Task: estimate the r²SCAN result for HfN6Nb3Ta2 (Pm).
Answer: lattice parameter along the a axis 2.992 Å, lattice constant b 5.568 Å and lattice constant c 7.906 Å

Q: What does vdW-DF-cx give for the (001) surface of PtNi2 (P2/m) (6.3 Å film)?
A: The DOS within ~0.2 eV of E_F is 1.732 states/eV per atom, the spin polarization P close to the Fermi level is -74.15 % and the maximum atom-resolved spin moment is 0.848 μ_B.

Q: What does PBE give for monoclinic hafnium oxide(001) (7.9 Å thick film)?
A: The IP is 7.16 eV.

Task: estimate the PBEsol result for a Cl_{S} center (next to 5 Zr) in HfS4Si4Zr3 (I4mm) (1 out of 8).
Answer: computed energy gap between occupied and unoccupied states 0.000 eV

Q: What does MACE-MPA-0 (machine-learned potential) give for the (100) surface of HfTa2O6 (I4/mmm) (5.3 Å film)?
A: The surface energy σ is 1.06 J/m^2.

Q: What does PBE give for TaMoS4 (P-6m2) (remark: doubtful)?
A: The DOS within ~0.4 eV of E_F is 0.324 states/eV per atom.

Q: What does HSE06 give for a sheet of GeO3Ti (R-3) (2 layers thick)?
A: The computed minimum vertical band gap is 2.743 eV.

Task: estimate the HSE06 result for O8Si3Sn (Pmmm).
Answer: computed band gap E_g 5.03 eV

Task: estimate the PBEsol result for a Fe_{Mo} center (next to 4 S and 2 Se) in Mo2S3Se (P-1) (1 out of 8).
Answer: total spin moment per cell 2 μ_B and maximum atom-resolved spin moment 1.896 μ_B

Task: estimate the r²SCAN result for a C_{B} center in perovskite-type BRh3Sc (12.5% C doping).
Answer: lattice parameter along the a axis 4.093 Å, average distance from the impurity site to the 6 nearest atoms 2.022 Å and relative change in volume per atom -0.212 %

As measured, In (tetragonal, In type, I4/mmm) has a work function of 4.08 eV.
Q: What does PBE give for the (001) facet of indium (In) (Fm-3m) (7.0 Å thick film)?
A: The work function is 3.88 eV.

Q: What does PET-OMat-S (machine-learned potential) give for AuNiSn8 (C222)?
A: The B_0 is 49 GPa.

Q: What does PBE give for PtTe(11-20) (R-3m) (7.9 Å thick film) (remark: doubtful: it includes the strain energy of another functional's geometry)?
A: The surface energy σ is 0.73 J/m^2.

Q: What does PET-OMat-S (machine-learned potential) give for a Nb_{Li}× center (site 1 of 2) in Li2NbO6Ta (R3) (40-atom simulation cell, with respect to the elemental phases)?
A: The energy of formation is 2.55 eV.

In the lab, bulk As2Se3 (P21/c) shows a band gap of 1.8 eV.
Q: What does PBE+D3 give for a sheet of monoclinic arsenic triselenide (P21/c) (1-layer slab)?
A: The computed band gap E_g is 1.90 eV.

Task: estimate the r²SCAN result for the (010) surface of cotunnite-type CaH2 (Pnma) (5.3 Å film).
Answer: z_max − z_min of the slab's atomic positions 4.412 Å and shortest interatomic distance d_min 2.119 Å

Q: What does PBEsol give for Ge3Se2SnTe2 (Cm)?
A: The formation energy from the elements is -0.21 eV atom⁻¹.

Experimentally, the (110) surface of GaP (F-43m) has an ionisation energy of 6.01 eV ((110) face).
Task: estimate the HSE06@PBE result for the (110) surface of zinc-blende GaP (F-43m) (7.7 Å film).
Answer: IP 5.80 eV

Q: What does rev-vdW-DF2 give for a Te_{i}× center in NbS2Te2W (P-6m2) (supercell size: 24 atoms)?
A: The maximum host-atom displacement Δr_max is 1.180 Å.

Task: estimate the PET-MAD-S 1.6 (machine-learned potential) result for the (010) surface of AlBNP (Cm) (6.1 Å film).
Answer: surface energy σ 0.87 J/m^2

Task: estimate the PBE result for IrPt4 (I4/m).
Answer: DOS within ~0.4 eV of E_F 1.467 states/eV per atom

Q: What does PBEsol give for an As_{Si} center (next to 3 Hf and 6 Rh) in GeHf3Rh3Si2 (P3) (1 out of 6)?
A: The DOS within ~0.4 eV of E_F is 0.573 states/eV per atom.

Task: estimate the r²SCAN result for Si6VW2(001) (Immm) (19.0 Å thick film).
Answer: work function 4.90 eV

Task: estimate the r²SCAN result for a V_{Si}× center in Ge3N8Si3 (P-6) (supercell size: 28 atoms) (remark: doubtful).
Answer: maximum atom-resolved spin moment 0.637 μ_B